Simulation summary

Formula; Space group; Case; Functional; Remark; Result; expt.
MgSn2O5; Cmcm; -; DFT-HSE06; -; theoretical direct gap Eg,dir 3.764 eV; -
Zn8SeTe7; P3m1; -3% biaxial strain in the (10-10) plane, other dimensions held; GW (G0W0@r2SCAN); -; theoretical direct gap Eg,dir 1.857 eV; -
LaSc2In3N6; P3m1; -; DFT (LDA); -; theoretical direct gap Eg,dir 0.984 eV; -
ordered Cd₀.₂Zn₀.₈S; R3m; -; r2SCAN+SOC; -; theoretical direct gap Eg,dir 2.079 eV; Cd0.2Zn0.8S (alloy, F-43m): band gap 3.25 eV (film, 190 nm, optical absorption)
Sn2PtSe6; P-31m; +1.5% biaxial strain in the (0001) plane; GLLB-SC; -; theoretical direct gap Eg,dir 1.484 eV; -
Cu₂GeS₃ (copper germanium sulfide); Imm2; -; DFT-HSE06; doubtful; theoretical direct gap Eg,dir 0.749 eV; Cu2GeS3 (Cc): band gap 1.59 eV (exciton photoluminescence)
B₂NAs; P4̄m2; -; DFT-HSE06; -; theoretical direct gap Eg,dir 0.675 eV; -
InGa₅As₆; P31m; [112̄0] axis strained uniaxially by -1.5%; DFT-HSE06; -; "theoretical direct gap Eg,dir 0.983 eV; energy difference ΔE with respect to the unstrained lattice 1.916 meV per atom; longitudinal stress in uniaxial tension (+) or compression (−) -1.718 GPa"; -
B₅N₄P; I4̄; -; DFT-HSE06; -; theoretical direct gap Eg,dir 4.902 eV; -
ordered Cd₀.₂₅Hg₀.₇₅Se; R3m; at a pressure of 0.5 GPa; HISS; -; theoretical direct gap Eg,dir 0.499 eV; -
KRhSe₂; R3m; biaxially strained by -1.5% in the (0001) plane; PBEsol+SOC; -; theoretical direct gap Eg,dir 0.818 eV; -
ordered Mg₀.₇₅Hg₀.₂₅Te; P4̄3m; at a pressure of 6 GPa; RS-DDH+SOC; -; theoretical direct gap Eg,dir 2.116 eV; -